First-principles data

DD-RSH-CAM gives Ga2Al2P3Sb in C2, No. 5 (external pressure of 6 GPa) a computed Eg^dir of 1.694 eV.
HSE06 gives CdZn2STe2 in I-4m2, No. 119 (-1.5% axial strain in the [001] direction) a computed Eg^dir of 1.757 eV, an energy difference ΔE with respect to the unstrained lattice of 0.723 meV per atom and a uniaxial tensile stress (negative in compression) of -0.548 GPa.
HSE06 predicts that ZrPtGe in F-43m (at 3 GPa) has a computed Eg^dir of 2.517 eV.
HSE06 predicts that Ag2In2SeS3 in C2 (+1.5% biaxial strain in the (001) plane, other dimensions held) has a computed Eg^dir of 1.347 eV, an energy difference ΔE with respect to the unstrained lattice of 4.093 meV per atom and a mean in-plane stress (negative in compression) of 1.649 GPa.
HSE06 gives Zn2Si2PAs3 in C2, No. 5 (ε_biax = +3% in the (001) plane, all other strains zero) a computed Eg^dir of 1.847 eV.
r2SCAN50 predicts that Bi2Se5 in Fdd2, No. 43 has a computed Eg^dir of 2.928 eV.
HSE06 gives CdHgZn5O7 in R3m, No. 160 a computed Eg^dir of 0.944 eV and a directional harmonic mean hole mass ⟨1/mh*⟩⁻¹ of 0.992 m₀.
HSE06 predicts that Mg2CdZnO4 in R-3m, No. 166 (under uniaxial strain of +3% in the [0001] direction, other dimensions fixed) has a computed Eg^dir of 3.155 eV.
Measurements on unstrained AgAlTe2 (chalcopyrite, I-42d) find a band gap of 2.27 eV (300 K). HSE06 gives AgAlTe2 in I-42d (+1.6% uniaxial strain along [110]) a computed Eg^dir of 2.029 eV.
WC predicts that CaZn4Se4Te in Imm2 has a computed Eg^dir of 1.123 eV.
HSE06 predicts that Zn3CdSSe2Te in P1, No. 1 (-0.8% axial strain in the [001] direction) has a computed Eg^dir of 2.020 eV.
DD-r2SCANH predicts that RbRhSe2 in R3m, No. 160 (using the RbRhS2 cell parameters) has a computed Eg^dir of 1.846 eV.
r2SCAN0 predicts that Ca4N2ClI in P-6m2 (-1% uniaxial strain along [11-20]) has a computed Eg^dir of 4.523 eV.
HISS+SOC gives LiHg2TlSe2S2 in C2, No. 5 a computed Eg^dir of 1.268 eV.
Experiment gives AgGa0.5In0.5Te2 (alloy, I-42d) a band gap of 1.12 eV (film, 295 K, optical absorption edge). HSE06 gives Ag2InGaTe4 in I-4, No. 82 (external pressure of 2 GPa) a computed Eg^dir of 1.224 eV.
LDA predicts that InO in I4/mmm (+2% biaxial strain in the (001) plane, other dimensions held) has a computed Eg^dir of 0.334 eV.